Simulation summary

PW91 gives HfTiSnSiO8 (I-4m2) (at 8 GPa) a computed band gap of 2.8 eV.
DFT (LDA) predicts that HfTiCSi (#160) (remark: doubtful: it includes the strain energy of another functional's geometry) has an E_form of -0.8 eV atom⁻¹.
TPSS predicts that alpha-elemental magnesium has an electronic density of states near the Fermi level (within about 0.2 eV) of 0.416 states/eV per atom.
GFN1-xTB (tight binding) predicts that beta-copper monochloride (-1.5% (0001) biaxial strain) (remark: without LO-TO splitting) has a highest optical phonon frequency at Γ of 260 cm-1. Measurements on unstrained CuCl (F-43m) find a highest zone-centre phonon of 173 cm⁻¹ (single crystal, 80 K, Raman).
DFT-PBEsol predicts that GaAu3 (#221) (remark: without LO-TO splitting) has a highest optical phonon frequency at Γ of 141 cm-1.
optB88-vdW predicts that NbTa2CN2 (#8) (Cm-ordered, unlike-pair fraction 56%) (remark: doubtful: it includes the strain energy of another functional's geometry) has an E_form of -1.0 eV atom⁻¹.
r2SCAN+rVV10 gives bismuth(III) oxyiodide (#62) a cell volume per atom of 25 Å^3/atom. Experiment gives BiOI (P4/nmm) a volume of 24.16 Å³/atom (diffraction).
SevenNet-0 (machine-learned potential) gives dititanium nitride (#164) (remark: doubtful: the cell is unstable against strain in DFT) an elastic stiffness constant C44 of 41.56 GPa, a Poisson's ratio νH in the Hill approximation of 0.277, a polycrystalline longitudinal elastic wave velocity vl of 6.628 km s⁻¹, a polycrystalline transverse sound velocity of 3.682 km s⁻¹ and a θD from the mean sound velocity of 527.6 K.
DFT-PBEsol predicts that ordered Cd0.5Zn0.5Al2O4 (#216) has an ε(0) of 9.
DFT-r2SCAN gives Zn2Sn3S5 (#139) a lowest q = 0 optical phonon frequency ν_opt (minus sign if imaginary) of -139.0 cm-1.
DFT (LDA) gives an atomically thin sheet of Sn2TaHfS8 (isotropic in-plane strain of +0.75%) a vacuum work function of 6.0 eV.
DFT-PBEsol gives lanthanum yttriate (#156) a cell volume per atom of 15 Å^3/atom.
HSE06@PBE predicts that an atomically thin sheet of SnCdO2 (in the PbSnO2 lattice) has a computed band gap of 1.9 eV.
DFT-PBEsol predicts that AuInO (#67) (-3% (100) biaxial strain) has a cell volume per atom of 19 Å^3/atom.
HSE06@PBE predicts that HgNaAs3O6 (#146) has a computed lowest direct bandgap of 3.062 eV.
DFT-PBE gives yttrium orthoscandate (#194) (+3% biaxial (0001) strain at constant perpendicular cell length) a computed band gap of 3.1 eV. Measurements on YScO3 (amorphous) find a band gap of 6.0 eV (film).